DFT results

Compound	Symmetry	Theory	Remark	Result	experiment
hexagonal manganese monogermanide	No. 194	DFT-r2SCAN	-	maximum local magnetic moment 3.31 μB; spontaneous magnetization 1.10 T; abs(P(EF)) 25 %; lowest energy among non-FM spin configurations, referenced to FM 46.6 meV per magnetic atom	MnGe (B20, P213): ordered moment = 1.81 μB (for Mn, neutron powder diffraction); MnGe (cubic B20 (FeSi type), P213): saturation moment per atom = 1 μB (ceramic, high-field magnetisation)
Mn2Sc2Se5	C2/m	r2SCAN+rVV10	-	maximum local magnetic moment 4.37 μB; spontaneous magnetization 0.00 T; lowest energy among non-FM spin configurations, referenced to FM -19 meV per magnetic atom	-
trigonal Tb₂Cu₃Cr₃Te₆	No. 164	DFT-r2SCAN	4f moments left out; the magnetic order is undecided	maximum local magnetic moment 3.66 μB; spontaneous magnetization 0.15 T; abs(P(EF)) 11 %; lowest energy among non-FM spin configurations, referenced to FM -367 meV per magnetic atom	-
tetragonal Cr₂SnBi₄	No. 123	r2SCAN+rVV10	-	maximum local magnetic moment 3.82 μB; spontaneous magnetization 0.00 T; abs(P(EF)) 0.00 %; lowest energy among non-FM spin configurations, referenced to FM -75 meV per magnetic atom	-
orthorhombic Pt₂SnVSe₆	No. 58	r2SCAN+rVV10	the magnetic order is undecided	maximum local magnetic moment 2.08 μB; spontaneous magnetization 0.04 T; abs(P(EF)) 32 %; lowest energy among non-FM spin configurations, referenced to FM -18 meV per magnetic atom	-
monoclinic Fe₃Ni₃P₂	No. 5	DFT-r2SCAN	-	maximum local magnetic moment 2.77 μB; spontaneous magnetization 0.00 T; abs(P(EF)) 0.00 %; lowest energy among non-FM spin configurations, referenced to FM -9 meV per magnetic atom	-
orthorhombic La₃Ni	No. 63	DFT-r2SCAN	the magnetic order is undecided	maximum local magnetic moment 0.12 μB; spontaneous magnetization 0.04 T; abs(P(EF)) 8 %	-
Sr2Nb2O5	Ibam	DFT-r2SCAN	the magnetic order is undecided	maximum local magnetic moment 0.31 μB; spontaneous magnetization 0.03 T; abs(P(EF)) 46 %; lowest energy among non-FM spin configurations, referenced to FM -1 meV per magnetic atom	-
tetragonal BaFeTe₃	No. 84	DFT-r2SCAN	-	maximum local magnetic moment 3.16 μB; spontaneous magnetization 0.00 T; abs(P(EF)) 0.00 %; lowest energy among non-FM spin configurations, referenced to FM -194 meV per magnetic atom	-
rhombohedral SrMo₂O₅	No. 166	DFT-r2SCAN	-	maximum local magnetic moment 0.99 μB; spontaneous magnetization 0.00 T; abs(P(EF)) 0.00 %	-
orthorhombic Mg₃FeInN₄	No. 60	DFT-r2SCAN	-	maximum local magnetic moment 3.47 μB; spontaneous magnetization 0.00 T; lowest energy among non-FM spin configurations, referenced to FM -271 meV per magnetic atom	-
orthorhombic Ti₈VMo₃Al₄	No. 25	DFT-r2SCAN	-	maximum local magnetic moment 1.96 μB; spontaneous magnetization 0.00 T; abs(P(EF)) 0.00 %; lowest energy among non-FM spin configurations, referenced to FM -21 meV per magnetic atom	-